Simulation summary

Task: estimate the r²SCAN result for La2ScTiO6 (Pm).
Answer: largest local magnetic moment (spin contribution) 0.499 μ_B

Q: What does GGA-PBE give for zinc metagermanate (R3c, rhombohedral) (on the lattice of ZnSnO3)?
A: The electron effective mass is 0.14 m_0.

Task: estimate the GGA-PBEsol result for Hf2O8TiZr (P-42m, tetragonal) (-2% uniaxial strain along [110]).
Answer: strain averaged over the two transverse directions 0.900 %

Task: estimate the MACE-MPA-0 (machine-learned potential) result for Nb2O9Pb3Zr (P4mm, tetragonal) (+0.8% uniaxial strain along [001]).
Answer: cell volume per atom 14 Å³ per atom

Task: estimate the PET-MAD-S 1.6 (machine-learned potential) result for C3Ge2Si5 (P3m1, trigonal) (remark: without LO-TO splitting).
Answer: highest Γ-point phonon frequency 849 cm^-1

Task: estimate the GGA-PBEsol result for Al3Au (Pm-3m, cubic) (remark: without LO-TO splitting).
Answer: highest Γ-point phonon frequency 298 cm^-1

Task: estimate the PET-OMAD-S (machine-learned potential) result for B20 cobalt monosilicide (+1% biaxial strain in the (001) plane).
Answer: lowest Γ-point phonon frequency excluding acoustic modes (imaginary reported as negative) 177.0 cm^-1

Q: What does GGA-PBE give for PbGeO3 (Pm-3m) (remark: doubtful)?
A: The average DOS within approximately ±0.2 eV of the Fermi level is 0.079 states/eV per atom.

Task: estimate the revPBE result for NbO6RuSr2 (I4/m, tetragonal).
Answer: magnetization M 0.1 μ_B/atom

Q: What does PET-OMat-S (machine-learned potential) give for AlCuTi2 (P4mm, tetragonal)?
A: The lowest Γ-point phonon frequency excluding acoustic modes (imaginary reported as negative) is 152.1 cm^-1.

Q: What does PBE+D3(BJ) give for As3I3Te2W4 (Pm, monoclinic)?
A: The ΔE_f is 0.1 eV/atom.

Q: What does CHGNet 0.3.0 (machine-learned potential) give for Fe4MgPb (P-6m2, hexagonal) (at 10 GPa)?
A: The cell volume per atom is 14 Å³ per atom.

Experimentally, Sr2NiMoO6 (I4/m) has an ordered moment of 1.88 μB (for Ni, 20 K, neutron powder diffraction).
Task: estimate the r²SCAN result for Sr2NiMoO6 (I4/m) (remark: not the ground state).
Answer: largest local magnetic moment (spin contribution) 1.658 μ_B

In the lab, Ba2O6TiZr (alloy, Pm-3m) shows a band gap of 3.3 eV (diffuse reflectance).
Task: estimate the HSEsol result for Ba2O6TiZr (Fm-3m, cubic) (started as Fm-3m).
Answer: calculated VBM–CBM gap 3.8 eV

Q: What does RPBE give for NaSeH (Pbcm) (remark: doubtful)?
A: The hole conductivity effective mass (directional harmonic mean) is 0.913 m_0.

Q: What does PBE+rVV10L give for HfSi6TaV (P2, monoclinic) (remark: doubtful: it includes the strain energy of another functional's geometry)?
A: The ΔE_f is -0.5 eV/atom.